Li₄AgCl₅ [R3̄m] was studied in PET-OMAD-S (machine-learned potential) (remark: without LO-TO splitting), where its highest phonon wavenumber at q = 0 (without LO–TO splitting) equals 395 cm-1. Within rSCAN, cubic double perovskite Sr₂GaSbO₆ (remark: doubtful) is found to have a hole effective mass (harmonic mean over directions) of 0.992 m_0. Within PBE0, SnSiGe₂ [Cm] (+2% (001) biaxial strain) is found to have a calculated smallest valence-to-conduction band gap at the same k-point of 1.257 eV. Measurements on ScCu (Pm-3m) find a volume of 17.26 Å³/atom (diffraction). B2 ScCu was studied in GGA-PBEsol, where its atomic volume equals 16.6 Å^3/atom. Within GGA-PBE, AuCu₂AsSe₃S [Cm] (+1.5% uniaxial deformation along [001]) is found to have a maximum first-shell bond length around sulfur of 2.508 Å and an avg. transverse strain ε_T of -0.578 %. Within vdW-DF2, CrFeCl4 [Cm] (on the lattice of CrFeBr4) is found to have a mean density of states in a window of roughly ±0.2 eV centred on E_F of 0.716 states/eV per atom, a DOS spin polarization near E_F of -62.39 % and a highest spin magnetic moment among all atomic sites of 3.925 Bohr magnetons. Within revTPSS, Mg₄PdZn [C2/m] (+1% uniaxial deformation along [010]) is found to have a mean density of states in a window of roughly ±0.2 eV centred on E_F of 0.277 states/eV per atom. In the lab, BaZrO3 (cubic perovskite, Pm-3m) at ambient pressure shows a band gap of 5.3 eV. Within GGA-PBEsol, cubic BaZrO3 [Pm-3m] (at 1.5 GPa) is found to have a calculated energy gap of 3.15 eV.